Simulation summary

When InS6Sr2U in R3 is calculated with HSE, the theoretical least direct gap is 2.40 eV.
When C26H30Co2N16O6 in P-1 is calculated with r²SCAN+rVV10, the theoretical least direct gap is 0.88 eV.
When CaPdAs in Pnma is calculated with HSE, the theoretical least direct gap is 0.68 eV and the theoretical band gap with spin-orbit coupling is 0.45 eV.
When K2Sn(SO4)2 in R-3m is calculated with HSE, the theoretical least direct gap is 5.44 eV, the theoretical band gap with spin-orbit coupling is 5.17 eV and the theoretical least direct gap with spin-orbit coupling is 5.37 eV.
We ran HSE on Bi8K2Se13 in C2/m and found that its theoretical least direct gap is 1.47 eV, its theoretical band gap with spin-orbit coupling is 0.69 eV and its theoretical least direct gap with spin-orbit coupling is 0.84 eV. When Bi8K2Se13 (β, P21/m) is measured, the optical gap is 0.54 eV (approximate value, optical) and the band gap is 0.59 eV (298 K).
We ran HSE on Li2O6TeZr in R3 and found that its theoretical least direct gap is 5.22 eV, its theoretical band gap with spin-orbit coupling is 4.87 eV and its theoretical least direct gap with spin-orbit coupling is 5.22 eV. Experiment gives it a band gap of 4.06 eV.
We ran HSE on Br4MgMn in P2/m and found that its theoretical least direct gap is 4.49 eV.
We ran HSE on F2NaRb in P4/nmm and found that its theoretical least direct gap is 7.77 eV and its theoretical band gap with spin-orbit coupling is 7.74 eV.
When ThTiO4 in I41/amd is calculated with HSE, the theoretical least direct gap is 5.73 eV, the theoretical band gap with spin-orbit coupling is 5.41 eV and the theoretical least direct gap with spin-orbit coupling is 5.55 eV.
We ran HSE on Ca2Cl2CuO2 in I4/mmm and found that its theoretical least direct gap is 3.74 eV.
When C12H6N2O4Pb in Pmn21 is calculated with HSE, the theoretical least direct gap is 3.17 eV, the theoretical band gap with spin-orbit coupling is 3.14 eV and the theoretical least direct gap with spin-orbit coupling is 3.14 eV.
We ran HSE on Nd2MoO6 in I41/acd (remark: 4f levels left out) and found that its theoretical least direct gap is 3.98 eV.
We ran HSE on C6H9BBr3P in P21/c and found that its theoretical least direct gap is 5.01 eV and its theoretical band gap with spin-orbit coupling is 4.96 eV.
We ran HSE on Cl6OsRbTl in C2 and found that its theoretical least direct gap is 1.56 eV.
When Ba2LaO6Sb in R-3 is calculated with HSE, the theoretical least direct gap is 5.92 eV, the theoretical band gap with spin-orbit coupling is 5.86 eV and the theoretical least direct gap with spin-orbit coupling is 5.93 eV.
When Br6NaPuV in P-31c is calculated with HSE, the theoretical least direct gap is 2.72 eV.
When RbAgPuCl6 in P-31c is calculated with r²SCAN+U, the theoretical least direct gap is 0.75 eV and the theoretical band gap with spin-orbit coupling is 0.82 eV.
When Cr2XeF10 in P-1 is calculated with HSE, the theoretical least direct gap is 2.65 eV and the theoretical band gap with spin-orbit coupling is 2.65 eV.
We ran HSE on MgNi2WO6 in R3 and found that its theoretical least direct gap is 3.83 eV and its theoretical band gap with spin-orbit coupling is 3.70 eV.
We ran HSE on CaO4Te in P2/c and found that its theoretical least direct gap is 3.83 eV, its theoretical band gap with spin-orbit coupling is 3.84 eV and its theoretical least direct gap with spin-orbit coupling is 3.84 eV.
When C16H22N8O in C2 is calculated with HSE, the theoretical least direct gap is 4.16 eV and the theoretical band gap with spin-orbit coupling is 4.08 eV.
When O4PbSn in Cmmm is calculated with HSE, the theoretical least direct gap is 1.24 eV, the theoretical band gap with spin-orbit coupling is 1.21 eV and the theoretical least direct gap with spin-orbit coupling is 1.27 eV.
We ran HSE on C12H12Br4O2 in C2/c and found that its theoretical least direct gap is 4.48 eV and its theoretical band gap with spin-orbit coupling is 4.36 eV.
When K2MnP2S7 in P-1 is calculated with HSE, the theoretical least direct gap is 1.23 eV.